At the DFT-PBE level, the (100) surface of HfSi2 in Fddd (6.3 Å film) shows a WF of 3.82 eV. Measurements on HfSi2 (Cmcm) find a work function of 4.51 eV (298 K).

According to DFT-PBEsol, PdNiGe₂(010) surface in No. 31 (slab thickness = 16.7 Å) has a surface energy per unit area of 1.70 J m-2.

At the DFT-PBE level, cubic LaTiO3 in Pm-3m shows a unit-cell parameter a of 3.955 angstrom, a theoretical density of 6.301 g/cm^3, a mean NN distance of 2.141 angstrom and an average distance between Ti and its 6 nearest neighbours of 1.978 angstrom. Experiment gives it a = 3.92 Å (diffraction).

According to DFT-PBE, the (010) surface of CdZnO2 in Cm (6.8 Å film) has a surface energy per unit area of 0.71 J m-2.

At the DFT (LDA) level, a sheet of NbSe2 in P63/mmc (3 layers) shows a WF of 5.27 eV.

At the SevenNet-l3i5 (machine-learned potential) level, HfZrTi2O8 in I-4 shows a heat of formation of -3.22 eV/atom.

According to DFT-PBE, the (010) surface of Te2As2S in C2/m (3.9 Å film) has a mean NN distance of 2.495 angstrom, a slab thickness d between the centres of the outermost atoms of 2.621 angstrom and a minimum distance between any two atoms of 2.282 angstrom.

According to HSE06@PBE, the (110) facet of orthorhombic tridymite (SiO₂) in No. 20 (slab thickness = 13.2 Å) has a CBM depth below vacuum of 4.36 eV. In the lab, SiO2 (phase not stated) shows an electron affinity of 0.9 eV.

At the revPBE level, the (111) surface of Mn in Fm-3m (10.1 Å film) (remark: doubtful: it includes the strain energy of another functional's geometry) shows a surface energy per unit area of 2.47 J m-2.

According to RPBE, NiFe in No. 123 has a magnetic moment of 1.62 μB per atom. Experiment gives Fe0.5Ni0.5 (alloy, Fm-3m) a saturation moment per atom of 1.56 μB (single crystal, 300 K, disordered, volume magnetization).

At the optB88-vdW level, ordered Ta₀.₅Nb₀.₅ in No. 221 shows a DOS near E_F (about ±0.4 eV) of 1.371 states/eV per atom, a Voigt–Reuss–Hill shear modulus of 42.04 GPa, a modulus of elasticity (Hill average) of 117.1 GPa, a ΔE_mix vs. Im-3m Nb and Im-3m Ta of 2.061 meV atom⁻¹, a VRH Poisson's ratio of 0.393 and a polycrystalline longitudinal elastic wave velocity v_l of 4.356 km s⁻¹.

At the DFT (LDA) level, the (100) surface of TaW in Cmmm (8.0 Å film) shows a mean NN distance of 2.646 angstrom, a slab thickness d between the centres of the outermost atoms of 6.207 angstrom and a minimum distance between any two atoms of 2.586 angstrom.

At the DFT-PBE level, Cu₂TlTe₂(101) surface in No. 139 (slab thickness = 11.7 Å) shows a DOS near E_F (about ±0.2 eV) of 0.437 states/eV per atom.

At the DFT-r2SCAN level, a neutral Si vacancy (site 1 of 2) in VSiC2 in P3m1 (32-atom cell, from the pure elements) shows a formation enthalpy of 6.18 eV.

According to DFT-r2SCAN, the neutral Mg(Cd) defect in ordered Mg₀.₅Cd₀.₂₅Zn₀.₂₅O in No. 8 (supercell of 32 atoms) has a mean outward displacement of first-shell atoms from the defect site of -0.175 angstrom and a max. displacement of host atoms of 0.199 angstrom.

At the DFT-PBEsol level, the (100) surface of Zr2N in P42/mnm (13.4 Å film) shows a WF of 3.35 eV.

At the DFT-PBEsol level, TiIrSi(010) surface in No. 62 (slab thickness = 3.8 Å) shows a mean NN distance of 2.438 angstrom, a slab thickness d between the centres of the outermost atoms of 2.725 angstrom and a minimum distance between any two atoms of 2.431 angstrom.

At the PET-OMAD-S (machine-learned potential) level, the Sn(As) defect (site 6 of 6) in In₃Ga₂AlAs₆ in No. 156 (1 of 18 replaced) shows an energy of substitution of 1.53 eV.

According to DFT-PBEsol, a two-dimensional (2D) nanosheet of SnSSe (remark: doubtful) has a CBM depth below vacuum of 5.39 eV.

At the DFT-PBE level, Ga₃PAsSb(11-20) surface in No. 156 (slab thickness = 8.1 Å) shows a CBM depth below vacuum of 3.84 eV.

At the DFT-PBEsol level, SnGe₄Si in No. 156 shows an elastic stiffness constant C44 of 37.18 GPa, a VRH Poisson's ratio of 0.245, a theoretical Vickers hardness (H_v, empirical model) of 6.047 GPa, a polycrystalline longitudinal elastic wave velocity v_l of 4.876 km s⁻¹, a speed of sound (shear waves, polycrystal) of 2.833 km s⁻¹ and a Θ_D (elastic) of 323.3 K.

At the PET-OMAD-S (machine-learned potential) level, Ti₂AgCu(110) surface in No. 99 (slab thickness = 6.7 Å) shows a surface energy per unit area of 1.85 J m-2.

According to DFT-PBEsol, the neutral Vac(Si) defect (next to 2 C) in CSi₃ in No. 115 (Si-rich case, periodic cell with 32 atoms) has a formation enthalpy of 0.76 eV.

According to DFT-PBE, a two-dimensional (2D) nanosheet of matlockite-type PbFI (2-layer-thick film) has an ionization energy of 6.23 eV.

According to r²SCAN+D3(BJ), the neutral Vac(H) defect (site 2 of 2) in ordered H₂Cd₀.₅Zn₀.₅O₂ in No. 10 (vs. pure elements, 30 atoms/cell) has a formation enthalpy of 2.65 eV.

At the DFT-PBE level, half-Heusler LiZnAs shows a polycrystalline longitudinal elastic wave velocity v_l of 4.839 km s⁻¹, a speed of sound (shear waves, polycrystal) of 2.958 km s⁻¹ and a Θ_D (elastic) of 373.2 K.

According to GLLB-SC, the (010) surface of SiGe in Imm2 (5.9 Å film, hydrogen-capped) has a calculated energy band gap of 2.40 eV. Measurements on Si0.5Ge0.5 (alloy, amorphous) find an optical gap of 1.45 eV (film, hydrogenated a-Si,Ge:H, about 50 at.% Ge, glow discharge, Tauc plot).

According to optB88-vdW, ordered PdTe₀.₅Se₁.₅ in No. 4 (remark: doubtful: it includes the strain energy of another functional's geometry) has a heat of formation of -0.22 eV/atom.

At the DFT-PBE level, In3Al3P2As4 in C222 shows an electron effective mass m* of 0.07 mₑ.

According to DFT-PBE, a two-dimensional (2D) nanosheet of ordered W₀.₅Mo₀.₅O₃ in No. 6 (layer number N = 1) (remark: doubtful: it includes the strain energy of another functional's geometry) has a heat of formation of -1.99 eV/atom.

At the PBE0@PBE level, the neutral Mo(W) defect (site 2 of 2) in ordered W₀.₇₅Mo₀.₂₅S₂ in No. 187 (supercell of 48 atoms) shows a calculated maximum gap around the Fermi energy of 2.055 eV and a calculated energy of the lowest unoccupied state relative to the highest occupied state of 2.055 eV. Measurements on W0.75Mo0.25S2 (alloy, P63/mmc) find a band gap of 2.27 eV (1 layer, 300 K, scanning tunnelling spectroscopy).

According to PBEsol+SOC, a (111) film of MgCd3 (about 10 Å thick, with In for the outermost Cd) (remark: doubtful) has a WF of 3.91 eV.